Task: estimate the hybrid DFT (HSE06) result for Ag1 Al1 As2 K2 (Ibam, No. 72).
Answer: theoretical band gap 1.91 eV

Q: What does hybrid DFT (HSE06) give for Li6TaSe4Br3 (R3)?
A: The theoretical band gap is 3.65 eV.

Task: estimate the hybrid DFT (HSE06) result for BaAg2SnSe4 (I222).
Answer: theoretical band gap 0.97 eV
In the lab, BaAg2SnSe4 (I222) shows a band gap of 1.42 eV (298 K, diffuse reflectance).

Task: estimate the hybrid DFT (HSE06) result for Ca1 O12 Ta2 Ti2 Zn2 (P-1, No. 2).
Answer: theoretical band gap 4.94 eV

Task: estimate the hybrid DFT (HSE06) result for Mo1 N3 Y1 (C2/c, No. 15).
Answer: theoretical band gap 2.98 eV

Task: estimate the hybrid DFT (HSE06) result for Hf1 N1 S1 (P-3m1, No. 164).
Answer: theoretical band gap 0.72 eV

Q: What does DFT (r2SCAN) give for Ca4CrV3O12 (P-1)?
A: The theoretical band gap is 0.00 eV.

Q: What does hybrid DFT (HSE06) give for Cs2 Se4 Si1 Sr1 (P2_1/c, No. 14)?
A: The theoretical band gap is 3.66 eV.

Task: estimate the HSEsol result for Ge15 S8 Se28 Si3 (C2, No. 5).
Answer: theoretical band gap 2.66 eV

Q: What does hybrid DFT (HSE06) give for Be1 N2 Th1 (R-3m, No. 166)?
A: The theoretical band gap is 3.35 eV.

Task: estimate the hybrid DFT (HSE06) result for La5 O13 Si3 (P6_3/m, No. 176).
Answer: theoretical band gap 0.47 eV

Q: What does DFT (r2SCAN) give for Al4 C4 Mg3 S1 (P6_3/mmc, No. 194)?
A: The theoretical band gap is 1.30 eV.

Q: What does hybrid DFT (HSE06) give for sodium aurate (I4_1/amd, No. 141)?
A: The theoretical band gap is 3.07 eV.

Q: What does DFT (r2SCAN) give for F1 La3 N4 Ti1 (I4/mcm, No. 140)?
A: The theoretical band gap is 1.53 eV.

Task: estimate the r²SCANh result for Sb2 Zn1 (P2_1/c, No. 14).
Answer: theoretical band gap 0.97 eV

Q: What does hybrid DFT (HSE06) give for water (Cmc2_1, No. 36)?
A: The theoretical band gap is 7.30 eV.
In experiments on H2O (ice, P63/mmc), the optical gap is 7.4 eV (ultraviolet absorption edge).

Q: What does r²SCAN+rVV10 give for Al1 S3 Si1 (R-3, No. 148)?
A: The theoretical band gap is 2.84 eV.

Task: estimate the hybrid DFT (HSE06) result for AcBiO4 (Cmc21).
Answer: theoretical band gap 2.26 eV

Q: What does hybrid DFT (HSE06) give for C1 O7 Si1 Y2 (P-1, No. 2)?
A: The theoretical band gap is 6.88 eV.

Task: estimate the hybrid DFT (HSE06) result for Mg1 O4 Zn3 (Pmn2_1, No. 31).
Answer: theoretical band gap 3.21 eV
Experiment gives Mg1 O4 Zn3 (alloy, P63mc) a band gap of 3.83 eV (film, optical absorption).

Q: What does hybrid DFT (HSE06) give for Ba1 K1 O6 W1 Y1 (P4_2/mmc, No. 131)?
A: The theoretical band gap is 3.92 eV.

Task: estimate the r²SCAN+rVV10 result for PtSnTe2Cl2 (R-3m).
Answer: theoretical band gap 0.91 eV

Task: estimate the hybrid DFT (HSE06) result for Ge1 Hg1 K2 Te6 Zn2 (C2/c, No. 15).
Answer: theoretical band gap 1.25 eV

Q: What does hybrid DFT (HSE06) give for Rb2GaAlSn4 (C2)?
A: The theoretical band gap is 0.70 eV.

Task: estimate the hybrid DFT (HSE06) result for K2(NO3)(N3) (Pmn21).
Answer: theoretical band gap 4.33 eV

Task: estimate the hybrid DFT (HSE06) result for C6 Li2 Pd1 (R-3m, No. 166).
Answer: theoretical band gap 4.12 eV

Q: What does DFT (r2SCAN) give for B2 Ga1 O6 Y1 (R-3, No. 148)?
A: The theoretical band gap is 5.83 eV.

Task: estimate the hybrid DFT (HSE06) result for As1 In1 Mg1 Se1 (R3m, No. 160).
Answer: theoretical band gap 1.29 eV

Task: estimate the hybrid DFT (HSE06) result for C16 Ge1 Si15 (P-42m, No. 111).
Answer: theoretical band gap 2.25 eV

Task: estimate the hybrid DFT (HSE06) result for Ba2 Li3 N4 Nb1 (Pnnm, No. 58).
Answer: theoretical band gap 2.27 eV

Task: estimate the DFT (r2SCAN) result for B3 Ru1 (P-6m2, No. 187).
Answer: theoretical band gap 0.00 eV

Q: What does hybrid DFT (HSE06) give for Hf1 In1 Li1 Pd1 (F-43m, No. 216)?
A: The theoretical band gap is 0.78 eV.